DFT results

anti-Ruddlesden-Popper Sr4Sb2O, +2.25% [100]/[001] shear strain by PET-OMat-S (machine-learned potential) => energy relative to the unstrained cell 1.178 meV/atom, shear stress 0.544 GPa
GeSiO4 [P321, No. 150], ε_biax = -1.6% in the (0001) plane by DFT-r2SCAN => electron effective mass 0.56 m_e
SnGe [P63/mmc] by DFT (LDA) (remark: doubtful) => mean Fermi velocity 10.19 10⁵ m/s, energy relative to the I-4m2 structure 41.53 meV/atom
Sc3BN4 [Pm, No. 6], under 9 GPa pressure by optB86b-vdW => electron effective mass 0.88 m_e
BaPbHf2O6 [P4/mmm, No. 123] by DFT-PBEsol => density 9.392 g/cm³, mean distance to the nearest neighbour 2.231 Å, lattice constant a 4.132 Å, lattice constant c 8.259 Å, mean distance from the Pb site to its 12 nearest neighbours 2.914 Å
FePtPdNi [R3m] by DFT-PBEsol => volume 13.1 Å³/atom
CaCu3Ti4O12 [Im-3, No. 204], ε_biax = +0.75% in the (111) plane by PET-OMat-S (machine-learned potential) => volume 10.5 Å³/atom [measured: unstrained CaCu3Ti4O12 (Im-3): volume = 10.09 Å³/atom (diffraction)]
Cu2HgCl4 [I-42m, No. 121] by DFT-r2SCAN => formation energy -0.63 eV/atom
IrCo [P63/mmc, No. 194], ε_biax = +3.6% in the (0001) plane by PET-OMat-S (machine-learned potential) (remark: not the ground state) => volume 13.6 Å³/atom
CsCu4Se3 [P4/mmm, No. 123] by DFT-PBE => density of states within about 0.2 eV of the Fermi level 0.482 states/eV per atom
InGa3P2Sb2 [R3m], on the lattice of InAl3P2Sb2 by DFT-r2SCAN => mean distance to the nearest neighbour 2.483 Å, mean distance from the Ga site to its 4 nearest neighbours 2.549 Å
Al4P3As [I-42m, No. 121] by rSCAN => bulk modulus 87 GPa
SiGe [Pm, No. 6] by DFT-PBE => lattice constant a 6.522 Å, lattice constant b 3.953 Å, lattice constant c 6.846 Å, density 3.790 g/cm³, mean distance to the nearest neighbour 2.410 Å, β of the conventional cell 90.03 °
Ta2SiSe2, two-dimensional (2D) nanosheet, using the Ta2SiS2 cell parameters by MS2 => work function 4.81 eV
TaNbSb2 [Cm, No. 8] by DFT-PBE => volume 21.7 Å³/atom
tetragonal BaTiO3 [P4mm], +1.5% biaxial strain in the (100) plane by revPBE (remark: doubtful) => hole mass (harmonic mean over directions) 1.207 m_e